Calculated properties

WMoTe4 (Pmmn) by optB88-vdW -> lowest optical phonon at the zone centre (negative if imaginary) 18.14 cm⁻¹
TaNb<sub>5</sub>N<sub>6</sub> (P-62m, hexagonal) by DFT-r2SCAN -> density of states within about 0.4 eV of the Fermi level 0.088 states/eV per atom
CaPbHfTiO<sub>6</sub> (I-4, tetragonal) by SevenNet-l3i5+D3(BJ) (machine-learned potential) (remark: doubtful: the cell and its end members may not have kept one structure) -> energy of mixing from CaPbTi2O6 and CaPbHf2O6 in the I-42m structure 6.686 meV/atom
SnSb2Se2Te2 (R3m), Pb substituting for Sb (3-fold site), 25% Pb by DFT (LDA) -> calculated gap between filled and empty levels 0.000 eV
ordered Zr<sub>0.5</sub>Ti<sub>0.5</sub>O<sub>2</sub> (I-4m2, tetragonal), (100) surface, 3.9 Å thin film by DFT-PBEsol -> ionization energy 7.21 eV
CdCl<sub>2</sub> (C2/m, monoclinic) by HSE06@PBE -> calculated widest gap near the Fermi level 4.696 eV, calculated gap between filled and empty levels 4.696 eV; vs experiment: CdCl2 (R-3m): band gap = 6.4 eV (single crystal, near-normal-incidence reflectance)
Ba<sub>2</sub>CuO<sub>3</sub> (Immm, orthorhombic), (001) surface, 19.4 Å thin film by DFT-PBE -> work function 1.32 eV
ordered In<sub>0.75</sub>Ga<sub>0.25</sub>Se<sub>0.75</sub>S<sub>0.25</sub> (P3m1, trigonal), Ge incorporated on the Ga sublattice (Ge<sub>Ga</sub>), 1/4 substitution by SevenNet-l3i5 (machine-learned potential) (remark: doubtful: it includes the strain energy of another functional's geometry) -> substitution energy 0.79 eV